Simulation summary

At the LDA (VWN) level, CrC (chromium monocarbide) [P-6m2] (cell parameters taken from WC) shows a D(E) averaged from about 0.2 eV below to about 0.2 eV above EF of 0.441 states/eV per atom, an average electron speed at the Fermi level of 2.850 10⁵ m/s and a largest on-site spin moment of 0.000 Bohr magnetons.
When GeTe (R3m) is measured, the Poisson's ratio is 0.27 (resonant ultrasound spectroscopy at room temperature), the longitudinal speed of sound is 3.3 km/s (polycrystal, resonant ultrasound spectroscopy), the transverse speed of sound is 1.8 km/s (polycrystal, resonant ultrasound spectroscopy) and the Debye temperature is 205 K (trigonal, distorted NaCl, calorimetric, 3-D Debye fit to heat capacity, 50 K to room temperature). According to DFT (PBE), α-GeTe [R3m] has an elastic constant C33 of 36.90 GPa, an elastic constant C44 of 26.23 GPa, a Poisson's ratio (Voigt–Reuss–Hill average) of 0.203, a longitudinal sound speed in the polycrystalline material of 3.316 km/s, a transverse acoustic velocity vT in polycrystalline form of 2.025 km/s and a θD^el of 219.4 K.